DFT results

formula  symmetry  system  experimental value  theory  cell volume per atom [Å³ per atom]
CdZrF6  Cmme  -  -  DFT-r2SCAN  12.6
Cr8Ir  I4/mmm  +1.5% uniaxial strain along [001]  -  PET-OMat-S (machine-learned potential)  12.1
Ga<sub>7</sub>AlTeSe<sub>7</sub>  P3m1  under uniaxial strain of -1% in the [1-100] direction  -  r2SCAN+D3(BJ)  25.1
Cd<sub>6</sub>ZrO<sub>8</sub>  Fm-3m  under 2 GPa  -  MACE-MPA-0 (machine-learned potential)  14.3
Fe<sub>2</sub>Ni<sub>3</sub>Cu  P4/mmm  ε<sub>biax</sub> = +0.75% in the (110) plane  -  EAM (force field)  11.4
KBaGeO<sub>3</sub>F  P-6m2  -  -  DFT-r2SCAN  21.3
Rb<sub>2</sub>PuCl<sub>6</sub>  P-3m1  -  Rb2PuCl6 (P63mc): volume 31.11 Å³/atom (diffraction)  DFT-HSE06  32.0
CaB2O4  I4/m  -  CaB2O4 (Pccn): volume 10.35 Å³/atom (diffraction)  DFT-HSE06  9.9
RhCuAl<sub>2</sub>  P4/mmm  -  -  DFT-r2SCAN  13.1
PdGeSi  P4/nmm  -  -  DFT-PBEsol  16.6
LuOF  R-3m  -  -  SevenNet-0 (machine-learned potential)  12.4
CaCO<sub>3</sub> (calcium carbonate)  R32  -  CaCO3 (R-3c): volume 12.22 Å³/atom (diffraction)  DFT-HSE06  12.6
Zr<sub>6</sub>CuAuAl<sub>4</sub>  I4/mmm  -  -  r2SCAN+rVV10  18.7
Sc<sub>2</sub>RuNi  P4/mmm  -  -  DFT-PBEsol  15.6
Ag<sub>2</sub>CuSiSe<sub>4</sub>  I-42m  -  -  SevenNet-0 (machine-learned potential)  24.3
SrZrTeO6  P312  at 9 GPa  -  DFT-HSE06  13.6
C<sub>3</sub>H<sub>9</sub>Br<sub>2</sub>ITe  C2/c  -  -  DFT-HSE06  18.4
AsCl<sub>3</sub> (arsenous chloride)  P2<sub>1</sub>/c  under 8 GPa  -  rev-vdW-DF2  20.5
WFeB<sub>2</sub>  Pnma  under uniaxial strain of +1% in the [001] direction  -  DFT-r2SCAN  9.2
MnGa2Al6  P-62m  -2% uniaxial strain along [0001]  -  r2SCAN+rVV10  15.1
Pd<sub>4</sub>AuCuSn<sub>4</sub>  Pm  -  -  DFT-PBEsol  18.6
GeSi<sub>2</sub>O<sub>6</sub>  C222  ε<sub>biax</sub> = +0.8% in the (001) plane  -  DFT-r2SCAN  14.6
LiAgScAlS<sub>4</sub>  I-4  -  -  PET-OMat-S (machine-learned potential)  22.3
copper(II) aluminate spinel  -  under uniaxial strain of -1% in the [111] direction  unstrained CuAl2O4 (Fd-3m): volume 9.33 Å³/atom (diffraction)  MACE-MPA-0 (machine-learned potential)  9.7
Ni<sub>3</sub>Ga  I4/mmm  -  -  OFR2  11.0
CSe2  R-3c  -  -  MACE-MPA-0+D3(BJ) (machine-learned potential)  28.6
HfNi<sub>2</sub>Ru<sub>4</sub>Zn  Amm2  ε<sub>biax</sub> = -1.5% in the (001) plane  -  PET-OMAD-S (machine-learned potential)  13.3
TaMoCo4Al2  P4/mmm  -  -  MACE-MPA-0 (machine-learned potential)  12.8
Al<sub>5</sub>PSb<sub>4</sub>  R3m  ε<sub>biax</sub> = +0.5% in the (0001) plane  -  PET-MAD-S 1.6+D3(BJ) (machine-learned potential)  27.4
HfSnSe2Te2  Pm  -3% biaxial strain in the (001) plane  -  rev-vdW-DF2  28.2
SrGaTaO5  C2/c  -1.5% uniaxial strain along [010]  -  DFT-PBEsol  13.6
In3GaAl2As6  Cm  +2.4% biaxial strain in the (001) plane  -  SevenNet-l3i5 (machine-learned potential)  27.3